First-principles data

formula  symmetry  case  method  remark  result  experimental value
TaW3C2  P6_3/mmc  at 4 GPa  DFT (PBE)  -  electronic density of states near the Fermi level (within about 0.4 eV) 0.643 states/eV per atom  -
Mo5Ge3  I4/mcm  -  DFT (r2SCAN)  -  V/N 15 Å³/atom  -
ordered Ta0.5Nb0.5  Pm-3m  -  DFT (r2SCAN)  -  V/N 18 Å³/atom  -
Ti2VWSi8  C222  -3% biaxial strain in the (001) plane  CHGNet 0.3.0 (machine-learned potential)  -  V/N 13 Å³/atom  -
matlockite-type yttrium oxychloride  -  -1.5% biaxial strain in the (001) plane  mBJ  -  electron effective mass m* 0.62 mₑ  -
trigonal antimony triiodide  -  -  PBE+D3(BJ)  -  unit-cell edge length a 7.387 Å; cell length c 20.47 Å; density 5.175 g/cc; average nearest-neighbor distance 3.017 Å  a = 7.47 Å (hR8), density = 4.92 g/cm³ (290 K)
Y6InAlN8  C2/m  -  DFT (PBEsol)  -  density 6.126 g/cc; average nearest-neighbor distance 2.325 Å; unit-cell edge length a 21.68 Å; unit-cell parameter b 3.383 Å; cell length c 5.842 Å; lattice angle β of the conventional cell 94.86 degrees  -
ordered GaP0.5As0.5  P3m1  +2.4% biaxial strain in the (0001) plane  DFT (PBEsol)  -  unit-cell edge length a 4.003 Å; cell length c 6.391 Å; density 4.594 g/cc; average nearest-neighbor distance 2.405 Å; d_min(Ga–first shell) 2.370 Å; longest Ga bond length in the first coordination shell 2.461 Å  -
Cd6Sn2Se7Te  Pm  -  DFT (r2SCAN)  -  calculated smallest direct gap 0.575 eV  -
iron orthoniobate (FeNbO4)  Cmcm  -  MACE-MPA-0 (machine-learned potential)  -  lowest zone-centre optic mode frequency (negative when imaginary) 122.1 cm^-1  -
CoNi2Si6  Immm  -  DFT (r2SCAN)  -  unit-cell edge length a 3.779 Å; unit-cell parameter b 5.334 Å; cell length c 11.34 Å; density 5.008 g/cc; average nearest-neighbor distance 2.301 Å; d_min(Co–first shell) 2.293 Å  -
barium hydride (BaH2)  Fm-3m  -  HSEsol  -  calculated smallest direct gap 2.810 eV  -
WMoTe4  P-6m2  -  PBE+D3(BJ)  -  V/N 24 Å³/atom  -
LiCdNiF6  P-31c  -  DFT (r2SCAN)  -  max. atomic spin moment ms 2.210 Bohr magnetons  -
pyrite-type platinum diantimonide  Pa-3  +2% biaxial strain in the (001) plane  DFT (PBE)  -  V/N 24 Å³/atom  unstrained PtSb2 (Pa-3): volume = 22.28 Å³/atom (diffraction)
Mo3TaS8  P-6m2  -  DFT (r2SCAN)  doubtful: it includes the strain energy of another functional's geometry  formation energy per atom -1.0 eV atom⁻¹  -
ordered Zr0.5Ti0.5O2  Cm  -1.2% biaxial strain in the (010) plane  DFT (PBEsol)  -  V/N 13 Å³/atom  -
BaRhAgIn2  I4mm  -  SevenNet-0 (machine-learned potential)  doubtful: it relaxed to a cell whose proportions differ from the given one's by over 8%  elastic stiffness c44 14.01 GPa; isotropic Poisson ratio (VRH) 0.383; isotropic aggregate VP 3.131 km s⁻¹; polycrystalline shear wave velocity 1.366 km s⁻¹; Debye temperature from elastic wave velocities 153.6 K  -
RuAl2  I4/mmm  -  PET-OMat-S (machine-learned potential)  -  G_Hill 107.6 GPa; polycrystalline Young's modulus (Hill) 265.9 GPa; elastic stiffness c11 277.4 GPa; elastic stiffness c12 117.2 GPa; elastic stiffness c13 116.9 GPa; elastic stiffness c33 250.3 GPa  -
Fe2CoNi  P2/m  +2% uniaxial strain along [010]  DFT (PBEsol)  -  V/N 11 Å³/atom  -
Ni2Cu3Al  Pm  -  DFT (PBE)  -  V/N 12 Å³/atom  -
zinc-blende gallium bismuthide  -  -  DFT (PBE)  -  electronic density of states near the Fermi level (within about 0.2 eV) 0.114 states/eV per atom; G_Hill 19.98 GPa; polycrystalline Young's modulus (Hill) 50.72 GPa; elastic stiffness c11 54.73 GPa; elastic stiffness c12 27.56 GPa; elastic stiffness c44 25.88 GPa  -
LiNbP3O10H  C2  -  revPBE  doubtful  electronic density of states near the Fermi level (within about 0.4 eV) 0.443 states/eV per atom  -
Ca3BPO3  P6_3/mmc  -  DFT (PBE)  -  formation energy per atom -2.4 eV atom⁻¹  -